DFT results

With PBEsol, we obtain for orthorhombic HfSi (space group Cmcm) an atomic volume of 17 A^3/atom. As measured, HfSi (Pnma) has a volume of 16.97 Å³/atom (diffraction).
Calculations on monoclinic ordered Sn₀.₂₅Ge₀.₇₅Se₀.₇₅Te₀.₂₅ (space group Pm) (-0.8% biaxial strain parallel to (001)) with r²SCAN+rVV10 yield an E_strain of 0.869 meV/atom and an average in-plane stress (tensile positive) of -0.681 GPa.
With HSE06, we obtain for rhombohedral BiBr₆KNa₂ (space group R3) ((0001)-plane biaxial strain: +1.6%, cell clamped out of plane) a nearest-neighbor distance averaged over all atoms of 2.948 Å, a smallest first-neighbour distance of bismuth of 2.847 Å and a largest Bi–ligand distance in the first coordination shell of 2.930 Å.
Calculations on Mn2FeGa (space group F-43m) (-3% biaxial strain in the (001) plane) with HSE12 yield a calculated band gap of 0.0 eV.
Calculations on Ga2Al3P4As (space group Imm2) (+2.4% biaxial strain in the (010) plane) with r2SCAN yield an E_strain of 13.62 meV/atom and an average in-plane stress (tensile positive) of 4.237 GPa.
Calculations on orthorhombic ordered Zr₀.₅Ti₁.₅N (space group Amm2) with PBEsol yield an atomic volume of 13 A^3/atom.
With PBE0, we obtain for wurtzite AlN (space group P63mc) (+0.75% shear strain between [0001] and [1-100]) a calculated smallest valence-to-conduction band gap at the same k-point of 6.505 eV. When unstrained AlN (2H, P63mc) is measured, the band gap is 6.2 eV (direct).
With GLLB-SC, we obtain for orthorhombic O₅Ta₂ (space group Cmmm) (at 6 GPa) a calculated smallest valence-to-conduction band gap at the same k-point of 5.117 eV. When O5Ta2 (Amm2) at ambient pressure is measured, the band gap is 4.0 eV (powder, diffuse reflectance).
With PBEsol, we obtain for monoclinic AlCs₂ScTe₄ (space group C2) (+2% biaxial strain parallel to (001)) (remark: without LO-TO splitting) a highest phonon wavenumber at q = 0 (without LO–TO splitting) of 336 cm-1.
Calculations on LaCo2Ga2B (space group P4/mmm) (+2.25% shear strain between [100] and [001]) with r2SCAN yield a total magnetic moment per atom of 0.3 μB per atom.
Calculations on orthorhombic N₃TiZr₂ (space group Immm) with SOGGA yield an electronic DOS in a window of about ±0.2 eV centered on the Fermi energy of 0.386 states/eV per atom.
With HSE06, we obtain for hexagonal FrInTe₂ (space group P6₃/mmc) an atomic volume of 38 A^3/atom.
With r2SCAN, we obtain for tetragonal GeO₄Sr₂ (space group I4/mmm) (+1.5% biaxial strain parallel to (001)) a softest optical mode frequency at q = 0 (negative if unstable) of 125.6 cm-1, a lattice thermal conductivity at 300 K, averaged over x, y and z of 8.082 W/m-K, a 300 K lattice thermal conductivity (LTC) transverse to the c axis of 8.158 W/m-K, a c-axis phonon thermal conductivity κph at T = 300 K of 7.932 W/m-K and an average lattice thermal conductivity of the isotopically pure crystal at 300 K of 8.121 W/m-K.
Calculations on cubic La₃OSn (space group Pm-3m) with PBEsol yield an electronic DOS in a window of about ±0.4 eV centered on the Fermi energy of 0.902 states/eV per atom.
Calculations on rhombohedral GeNiO₃ (space group R3c) (keeping the NiSnO₃ lattice) with HSE06 yield a total magnetic moment per atom of 0.4 μB per atom.
Calculations on tetragonal NiRh₅ (space group P4/mmm) (ε_[001] = -1%, uniaxial) with r2SCAN yield a softest optical mode frequency at q = 0 (negative if unstable) of 101.0 cm-1.
With HSE06, we obtain for orthorhombic CLiN (space group Pmmn) a mass density of 1.516 g/cm³, a nearest-neighbor distance averaged over all atoms of 1.494 Å, an a-axis lattice constant of 3.191 Å, a unit-cell parameter b of 5.081 Å, a c lattice constant of 4.452 Å and an average Li-site bond length (8 nearest neighbors) of 2.457 Å. Experimentally, CLiN (orthorhombic, Pnma) has a density of 1.0755 g/cm³.
Calculations on tetragonal MoSi₈VW₂ (space group P4/mmm) with r2SCAN yield an a-axis lattice constant of 3.186 Å, a c lattice constant of 15.60 Å, a mass density of 7.754 g/cm³ and a nearest-neighbor distance averaged over all atoms of 2.561 Å.
Calculations on Ba4CoCuO6 (space group C2/m) with r²SCAN+rVV10 yield a total magnetic moment per atom of 0.2 μB per atom.
With PBEsol, we obtain for tetragonal Hf₂NbO₈Sc (space group I-4) a softest optical mode frequency at q = 0 (negative if unstable) of 89.82 cm-1, a mean high-frequency relative permittivity of 5.520, a mean long-wavelength refractive index of 2.349 and a refractive index difference ne − no of -0.127.
Calculations on hexagonal GaLaPd (space group P-6m2) with HSE06 yield a calculated band gap of 0.0 eV.
With PET-OMat-S (machine-learned potential), we obtain for rhombohedral Ag₂Cl₆GaNa (space group R3) a Hill-averaged shear modulus GH of 7.74 GPa, an E_Hill of 21.28 GPa, a c11 of 44.94 GPa, a c12 of 28.73 GPa, a c13 of 18.13 GPa and a c33 of 38.46 GPa.
Calculations on rhombohedral CoF₆Sr (space group R-3m) with r2SCAN yield a total magnetic moment per atom of 0.6 μB per atom.
With MACE-MPA-0 (machine-learned potential), we obtain for cubic AsAuBaSr (space group F-43m) a Hill-averaged shear modulus GH of 17.34 GPa, an E_Hill of 44.15 GPa, a c11 of 66.79 GPa, a c12 of 15.30 GPa, a c44 of 13.24 GPa and a Poisson's ratio νH in the Hill approximation of 0.273.